[GGA-PBE] Ga3AlAs2Bi2 (space group Pm), -1% biaxial strain in the (001) plane: volume = 28.0 Å³ per atom
[PET-OMat-S+D3(BJ) (machine-learned potential)] MoSSe (space group #186), +1.6% uniaxial strain along [1-100]: volume = 18.7 Å³ per atom
[GGA-PBE] NiMnBa2O6 (space group #123): volume = 12.5 Å³ per atom
[GGA-PBE] CoFe5B6 (space group #38): volume = 8.0 Å³ per atom
[SevenNet-0 (machine-learned potential)] GaPtAg2 (space group #216): volume = 16.5 Å³ per atom
[GGA-PBE] hcp elemental silver, -3.6% biaxial strain in the (0001) plane: volume = 17.1 Å³ per atom; vs lab value: unstrained Ag (P63/mmc): volume 17.81 Å³/atom (diffraction)
[PET-MAD-S 1.6 (machine-learned potential)] VS (space group Pnma): volume = 13.7 Å³ per atom; vs lab value: volume 14.11 Å³/atom (diffraction)
[PET-OMat-S (machine-learned potential)] W4GeSi7 (space group #6): volume = 13.9 Å³ per atom
[SevenNet-l3i5 (machine-learned potential)] W3Nb (space group #65): volume = 16.7 Å³ per atom
[PET-MAD-S 1.6 (machine-learned potential)] WMoO6 (space group #99), +0.75% biaxial strain in the (001) plane: volume = 14.2 Å³ per atom
[GGA-PBE] Ti4NiCu3Al4 (space group Pm): volume = 14.6 Å³ per atom
[rigid-ion Morse (force field)] AlZnScO4 (space group #160), -2% biaxial strain in the (0001) plane: volume = 10.4 Å³ per atom
[GGA-PBEsol] Al5Ni2CoRu (space group #25), at 16 GPa: volume = 13.4 Å³ per atom
[SevenNet-0 (machine-learned potential)] Ga6NP5 (space group #21): volume = 19.3 Å³ per atom
[rev-vdW-DF2] ScB3N4 (space group #12): volume = 10.0 Å³ per atom
[GGA-PBE] RuTiPb2O6 (space group #25): volume = 12.7 Å³ per atom
[SevenNet-0 (machine-learned potential)] InGaAl2N4 (space group Cm), +2% biaxial strain in the (001) plane: volume = 12.5 Å³ per atom
[AM05] gray tin (tin): volume = 35.3 Å³ per atom; vs lab value: volume 34.19 Å³/atom (diffraction)
[rigid-ion Morse (force field)] cubic BTO (space group #221), +2% biaxial strain in the (001) plane: volume = 13.1 Å³ per atom; vs lab value: unstrained BaTiO3 (Pm-3m): volume 13.14 Å³/atom (298 K, diffraction)
[GGA-PBE] Cr4FeMgO8 (space group #44), -0.75% uniaxial strain along [100]: volume = 10.5 Å³ per atom
[PET-OMAD-S (machine-learned potential)] Na2ScBiSb (space group P4/nmm), at 0.5 GPa: volume = 29.3 Å³ per atom
[MACE-MPA-0 (machine-learned potential)] CaMgHfGe2 (space group Cmmm), +2% biaxial strain in the (001) plane: volume = 21.4 Å³ per atom
[GGA-PBEsol] SnSiO4 (space group #164): volume = 22.1 Å³ per atom
[GGA-PBE] Al2LuTiO6 (space group #123): volume = 9.7 Å³ per atom
[GGA-PBE] YSi2NbO8 (space group #119): volume = 11.3 Å³ per atom
[GGA-PBEsol] AlY3N4 (space group #215): volume = 15.8 Å³ per atom
[PBE+D3(BJ)] Sn2Ti2S5Te3 (space group #6), +1.2% biaxial strain in the (001) plane: volume = 24.1 Å³ per atom
[PBE+D3(BJ)] AsSb3Se3Te3 (space group #8), at 6 GPa: volume = 24.7 Å³ per atom
[SevenNet-l3i5 (machine-learned potential)] WCoNi2Si8 (space group P2/m): volume = 13.9 Å³ per atom
[GGA-PBEsol] TiZrMg2O6 (space group #123): volume = 12.3 Å³ per atom
[DFT-LDA] GaScCdC2 (space group #115): volume = 14.9 Å³ per atom
[EDIP (force field)] 27R-silicon carbide (space group #160), -0.8% uniaxial strain along [1-100]: volume = 10.3 Å³ per atom; vs lab value: unstrained SiC (27-layer polytype, R3m): volume 10.34 Å³/atom (diffraction)